{"formula": "CsH", "sg": "R3m", "xc": "DFT (LDA)", "volume [Å³/atom]": 28.2, "observed": "CsH (Fm-3m): volume 32.40 Å³/atom (diffraction)"}
{"formula": "AgCu5", "sg": "R32", "case": "constrained to the RhCu5 lattice", "xc": "DFT-r2SCAN", "phonon-limited resistivity at 300 K [μΩ cm]": 2.6}
{"formula": "CsCl-type ScCo", "xc": "r2SCAN+rVV10", "calculated band gap [eV]": 0.00, "observed": "band gap 0 eV (CsCl type, a metal, no gap)"}
{"formula": "Cd5S4Te", "sg": "I-4m2", "xc": "HISS", "calculated band gap [eV]": 1.70, "observed": "CdS0.8Te0.2 (alloy): optical gap 2.0 eV (film, direct allowed transition, Tauc plot)"}
{"formula": "zinc-blende CdSe", "sg": "F-43m", "case": "-2.4% [111] uniaxial strain, lateral dimensions fixed", "xc": "DFT-HSE06", "calculated smallest direct gap [eV]": 1.493, "observed": "unstrained CdSe (zincblende, F-43m): band gap 1.7 eV (300 K)"}
{"formula": "Ti2NbIr", "sg": "P42/mmc", "xc": "DFT (LDA)", "density of states within about 0.2 eV of the Fermi level [states/eV per atom]": 1.110}
{"formula": "ScZrN2", "sg": "R-3m", "xc": "DFT-r2SCAN", "density [g/cm³]": 5.822, "mean distance to the nearest neighbour [Å]": 2.270, "lattice constant a [Å]": 3.211, "lattice constant c [Å]": 15.74, "mean distance from the Zr site to its 6 nearest neighbours [Å]": 2.271}
{"formula": "BaRuAs", "sg": "P4/nmm", "xc": "DFT-PBEsol", "remark": "without LO-TO splitting", "highest zone-center phonon frequency [cm-1]": 269}
{"formula": "RhGaS", "sg": "Pmn21", "case": "+1% uniaxial strain along [010]", "xc": "AM05", "energy relative to the unstrained cell [meV/atom]": 0.894, "uniaxial stress, positive in tension [GPa]": 1.788}
{"formula": "Cd2HgZn3S6", "sg": "P3m1", "case": "biaxial ε_∥ = +1%, (10-10) plane", "xc": "PET-MAD-S 1.6+D3(BJ) (machine-learned potential)", "volume [Å³/atom]": 22.3}
{"formula": "Ag2InAlTe2Se2", "sg": "P1", "xc": "optPBE-vdW", "formation energy [eV/atom]": -0.41}
{"formula": "Bi2Si2O7", "sg": "C2/m", "case": "pressure: 6 GPa", "xc": "DFT-PBEsol", "static dielectric constant": 15.3}
{"formula": "HgZnS2", "sg": "Pna21", "xc": "DFT-r2SCAN", "lowest optical phonon at the zone centre (negative if imaginary) [cm⁻¹]": 29.53}
{"formula": "Sc3N2", "sg": "R-3m", "xc": "DFT-PBEsol", "formation energy [eV/atom]": -1.67}
{"formula": "In4P3Sb", "sg": "Pmm2", "case": "constrained to the In4As3Sb lattice", "xc": "DFT-HSE06", "remark": "without LO-TO splitting", "highest zone-center phonon frequency [cm-1]": 295}
{"formula": "nine-layer rhombohedral BaRuO3", "case": "-3.6% strain applied along the [11-20] axis", "xc": "DFT-r2SCAN", "lowest optical phonon at the zone centre (negative if imaginary) [cm⁻¹]": 69.63}
{"formula": "Ba4RhAsBr2", "sg": "P2/m", "xc": "EV93", "mean electronic relative permittivity": 6.482, "long-wavelength refractive index (mean over directions)": 2.546}
{"formula": "BaCaSnBi", "sg": "Pmmm", "xc": "PBEsol+D3(BJ)", "remark": "doubtful: it includes the strain energy of another functional's geometry", "formation energy [eV/atom]": -0.72}
{"formula": "Sc4SnO8", "sg": "C2/m", "case": "on the lattice of Sc4GeO8", "xc": "DFT-r2SCAN", "static dielectric constant": 12.9}
{"formula": "Ti2ZnSn", "sg": "P4/mmm", "xc": "PBEsol+DMFT", "largest lasting moment of a d shell in the paramagnet [μB]": 0.380, "largest instantaneous moment of a d shell [μB]": 1.728, "mass enhancement of the quasiparticles": 1.392}
{"formula": "Ba2LaNbO6", "sg": "I4/m", "xc": "DFT-r2SCAN", "calculated smallest direct gap [eV]": 3.706}
{"formula": "TaZrN", "sg": "P4/nmm", "xc": "DFT (LDA)", "volume [Å³/atom]": 14.1}
{"formula": "NiSe6I2", "sg": "P-1", "xc": "rVV10", "volume [Å³/atom]": 28.4}
{"formula": "Cu2CdGeS2Te2", "sg": "C2", "xc": "DFT-PBEsol", "volume [Å³/atom]": 23.3}
{"formula": "La3As2Se", "sg": "Immm", "case": "constrained to the La3As2S lattice", "xc": "DFT-PBEsol", "remark": "without LO-TO splitting", "highest zone-center phonon frequency [cm-1]": 182}
{"formula": "TiGaB", "sg": "P-6m2", "case": "biaxial ε_∥ = -0.5%, (0001) plane", "xc": "DFT-HSE06", "density of states within about 0.2 eV of the Fermi level [states/eV per atom]": 0.102, "energy relative to the unstrained cell [meV/atom]": 0.869, "mean in-plane stress, positive in tension [GPa]": -2.378}
{"formula": "HfMo2SiC4", "sg": "P3m1", "xc": "DFT-r2SCAN", "remark": "without LO-TO splitting", "highest zone-center phonon frequency [cm-1]": 775}
{"formula": "Ru2PtGa4", "sg": "I4/mmm", "xc": "DFT-HSE06", "remark": "without LO-TO splitting", "highest zone-center phonon frequency [cm-1]": 269}
{"formula": "Al2PAs", "sg": "P-4m2", "case": "+2.4% [001] uniaxial strain, lateral dimensions fixed", "xc": "DFT-r2SCAN", "calculated band gap [eV]": 1.54}
{"formula": "BaMgAg", "sg": "P4/nmm", "xc": "DFT-PBEsol", "volume [Å³/atom]": 30.2}
{"formula": "BaTa2O6", "sg": "P-31m", "xc": "DFT (LDA)", "lowest optical phonon at the zone centre (negative if imaginary) [cm⁻¹]": 25.75}
{"formula": "CdSnO2", "sg": "I-42d", "xc": "DFT-PBEsol", "lowest optical phonon at the zone centre (negative if imaginary) [cm⁻¹]": -157.9}